Calculated properties

* Hf₃S₂SeTe₃, neutral missing selenium atom in a sheet, 36-atom supercell: r2SCAN (remark: doubtful) net spin magnetic moment per cell 0.500 μB, maximum local spin moment 0.031 μB
* Y₂Ir₃Ga [P6₃/mmc], neutral missing iridium atom, 36-atom supercell: r²SCAN+D3(BJ)-ATM+SOC density of states within about 0.4 eV of the Fermi energy 0.601 states/eV per atom
* corundum-type indium oxide, gold dopant on an indium site, doped with 3.57% gold: PBEsol (remark: doubtful: the moment doesn't fit the electron count, so bands are partly filled on this k-mesh) net spin magnetic moment per cell 1.75 μB, maximum local spin moment 0.712 μB
* MgPt2Al [P4/mmm], (110) surface, 6.1 Å film: r2SCAN density of states within about 0.2 eV of the Fermi energy 0.426 states/eV per atom
* Sr₃YZn₄ [P4/mmm]: PET-MAD-S 1.6 (machine-learned potential) (remark: without LO-TO splitting) maximum zone-center phonon frequency (no LO-TO splitting) 134 cm⁻¹
* PbSn₄Se₅ [C2/m]: MACE-MPA-0 (machine-learned potential) bulk modulus K 46 GPa
* 6H-BaFeO3 [P63/mmc], Ir substituting for Fe (site 1 of 2), 1 in 6: r2SCAN substitutional energy 2.22 eV
* MoGeSi [P4/nmm], (100) slab, slab thickness = 3.4 Å: PET-OMat-S (machine-learned potential) surface energy per unit area 1.77 J/m^2
* ZrPtGe [Pnma], (001) slab, slab thickness = 15.3 Å: optB86b-vdW (remark: doubtful: it includes the strain energy of another functional's geometry) surface energy per unit area 2.36 J/m^2
* CdHg₂S₃ [Imm2]: r2SCAN effective mass of electrons 0.04 m_0
* double perovskite La₂MnNiO₆ [P2₁/c], (010) slab, slab thickness = 10.8 Å: HSE06 theoretical band gap E_g 2.45 eV; vs experimental value: bulk La2MnNiO6 (P21/c): band gap 1.4 eV
* Zr2NiCu [P21/m], (010) surface, 4.1 Å film: r2SCAN surface energy per unit area 1.86 J/m^2